First-principles data

As measured, unstrained WP (Pnma) has a band gap of 0 eV (a metal, no gap).
Task: estimate the DFT-PBEsol result for tungsten phosphide (P-6m2, No. 187) (+3% biaxial strain parallel to (0001), zero out-of-plane strain).
Answer: calculated band gap 0.00 eV

In experiments on MgO (rock-salt, Fm-3m) at ambient pressure, the band gap is 7.8 eV (approximate).
Task: estimate the GW (G₀W₀@PBE) result for rocksalt magnesium oxide (P = 9 GPa).
Answer: calculated band gap 7.96 eV

Q: What does PBE0@PBE give for Si2GeO6 (C222, No. 21) (+1% [100] uniaxial strain)?
A: The calculated band gap is 7.33 eV.

Q: What does DFT-r2SCAN give for Ta2Ru2RhCo3 (C2/m, No. 12)?
A: The calculated band gap is 0.00 eV.

Q: What does WC give for lanthanum yttrium oxide (P3m1, No. 156)?
A: The calculated band gap is 3.95 eV.

Q: What does HSE06@PBE give for orthorhombic bismuth metasilicate (Cmc21, No. 36)?
A: The calculated band gap is 3.95 eV.

Task: estimate the DFT-PBE result for Li2PdO2 (Immm, No. 71) (under biaxial strain of +2% in the (100) plane).
Answer: calculated band gap 1.11 eV

Task: estimate the DFT-PBEsol result for Mg2TiGeO6 (R3).
Answer: calculated band gap 3.16 eV